Calculated properties

| formula | symmetry | system | method | remark | result | observed |
|---|---|---|---|---|---|---|
| TiSTe | - | sheet, +2% uniaxial strain along a shortest lattice vector | DFT (PBE) | doubtful | work function 5.00 eV | - |
| CP2Sc2Zn2 | P-6m2 | - | PET-OMAD-S (machine-learned potential) | - | formation energy -0.53 eV/atom | - |
| MoN2Ti | P-3m1 | P = 15 GPa | DFT (PBE) | doubtful | mean Fermi velocity 3.533 10⁵ m/s | - |
| wurtzite CdTe | P63mc | - | DFT (PBEsol) | - | formation energy -0.38 eV/atom | CdTe (F-43m): formation enthalpy = -103 kJ/mol (298 K) |
| SbSe5Ta | Cmcm | - | DFT (PBEsol) | - | formation energy 0.07 eV/atom | - |
| Al6Cu2NiRu3 | Cmmm | under uniaxial strain of -1.2% in the [010] direction | PET-MAD-S 1.6 (machine-learned potential) | - | volume 12.8 Å³/atom | - |
| InGaN2 | Cm | - | DFT (r2SCAN) | - | mean electron effective mass 0.09 m_e | - |
| MnP-type rhodium germanide | - | under uniaxial strain of +0.8% in the [100] direction | DFT (r2SCAN) | - | volume 15.1 Å³/atom | unstrained RhGe (Pnma): volume = 15.01 Å³/atom (diffraction) |
| N3TaVW | Amm2 | under uniaxial strain of -1.2% in the [001] direction | DFT (LDA) | - | density of states within about 0.2 eV of the Fermi level 0.403 states/eV per atom | - |
| In2GaPAs2 | Imm2 | +1.5% biaxial strain in the (100) plane | DFT (PBE) | - | lattice constant a 4.164 Å; lattice constant b 4.286 Å; lattice constant c 18.22 Å; density 4.904 g/cm³; mean distance to the nearest neighbour 2.570 Å; shortest distance from As to its first shell of neighbours 2.549 Å | - |
| CdSeTeZn | Pmm2 | under biaxial strain of -2.4% in the (100) plane | Stillinger-Weber (force field) | - | lowest optical phonon at the zone centre (negative if imaginary) 95.40 cm⁻¹ | - |
| Te4TiZr | - | two-dimensional structure | r2SCAN+D3(BJ)-ATM | - | calculated band gap 0.00 eV | - |
| InN2Sc | R-3m | - | DFT (PBE) | - | static dielectric constant 48.8 | - |
| CoH6MgSn2 | Amm2 | - | MACE-MPA-0 (machine-learned potential) | doubtful: it relaxed to a cell whose proportions differ from the given one's by over 8% | lowest optical phonon at the zone centre (negative if imaginary) -359.5 cm⁻¹ | - |
| Ga3N6Sc2Y | C2/m | - | MS2 | doubtful: it includes the strain energy of another functional's geometry | formation energy -0.89 eV/atom | - |
| cubic BaTiO3 | Pm-3m | - | DFT (PBEsol) | - | Poisson's ratio (Hill average) 0.234; longitudinal speed of sound in a polycrystal 7.362 km/s; transverse speed of sound in a polycrystal 4.341 km/s; elastic Debye temperature 616.5 K | BaTiO3 (P4mm): longitudinal speed of sound = 5.65 km/s (density 5.5 g/cm3), transverse speed of sound = 3.16 km/s (ceramic, poled, 90° cut to poling axis); BaTiO3 (tetragonal, P4mm): Poisson's ratio = 0.332 (293 K, polycrystal average from single-crystal data) |
| alpha-BiLi | - | - | revPBE | - | density of states within about 0.2 eV of the Fermi level 0.347 states/eV per atom; mean Fermi velocity 12.38 10⁵ m/s; Drude plasma energy (mean over directions) 8.157 eV; Drude plasma energy (in the basal plane) 9.122 eV; Drude plasma energy (along c) 5.761 eV; resistivity times mean free path, ρλ (mean over directions) 10.25 10⁻¹⁶ Ω m² | - |
| MoS8Sn3 | R-3m | - | DFT (PBE) | - | volume 24.0 Å³/atom | - |
| Bi2NiO6Sn | R3 | - | DFT (r2SCAN) | - | largest spin moment on one atom 1.672 μB | - |
| LaO6RuSr2 | R-3 | under biaxial strain of +3% in the (11-20) plane | PBE0@PBE | - | net magnetic moment 0.30 μB/atom | - |
| Ga5InTe6 | - | two-dimensional structure, biaxially strained in plane by -2.4% | DFT (r2SCAN) | - | hole mass (harmonic mean over directions) 0.382 m_e; energy relative to the unstrained cell 9.585 meV/atom; mean in-plane stress, positive in tension -1.549 N/m | - |
| BaCoNiO5Sr | Pmmm | P = 8 GPa | PBE+U | - | volume 12.3 Å³/atom | - |
| BGa2P3 | Imm2 | P = 20 GPa | GLLB-SC | doubtful | mean electron effective mass 0.31 m_e | - |
| BiAlO3 | R3m | -3% biaxial strain in the (0001) plane | HSE06@PBE | - | calculated smallest direct gap 3.951 eV | - |